KNH2SeO3 (P21/c): theory against experiment

Volume
- lab: 13.79 Å³/atom (298 K, diffraction)
- calculated, r2SCAN+rVV10: 13.07 Å³/atom